Crystal; Space group; System; expt.; Method; Remark; Result
monoclinic AuCl3; No. 14; at 1.5 GPa; AuCl3 (P21/c) at ambient pressure: volume = 26.81 Å³/atom (diffraction); PET-MAD-S 1.6+D3(BJ) (machine-learned potential); -; volume 23.6 Å3/atom
trigonal ordered ScSb0.5As0.25P0.25; No. 164; -; -; HISS; -; calculated band gap 0.00 eV
monoclinic MoTlOCl4; No. 5; under uniaxial strain of +1% in the [001] direction; -; r²SCAN+rVV10; -; "a 11.78 angstrom; cell length b 4.014 angstrom; c-axis lattice parameter 7.415 angstrom; density ρ 4.620 g cm⁻³; mean NN distance 2.291 angstrom; shortest O–neighbor distance in the first coordination shell 1.696 angstrom"
rhombohedral Pb2MgSn2Te5; No. 166; -; -; PET-OMat-S (machine-learned potential); -; compression modulus 39 GPa
tetragonal Pu2InSi; No. 123; -; -; hybrid DFT (HSE06); "not the ground state; doubtful: it relaxed to a cell whose proportions differ from the given one's by over 8%"; "density of electronic states g(E) within roughly 0.4 eV on either side of the Fermi level 0.533 states/eV per atom; largest atomic spin magnetic moment 5.173 Bohr magnetons"
BaTiS4; C2/c; +1% biaxial strain in the (100) plane; -; WC; -; conduction-band effective mass 2.70 m_0
monoclinic C28H16S2; No. 14; -; -; SG4; -; calculated smallest direct gap 2.064 eV
monoclinic CrPt5; No. 6; keeping the CrAu5 lattice; -; DFT (r2SCAN); -; "density of electronic states g(E) within roughly 0.4 eV on either side of the Fermi level 1.233 states/eV per atom; largest atomic spin magnetic moment 3.358 Bohr magnetons"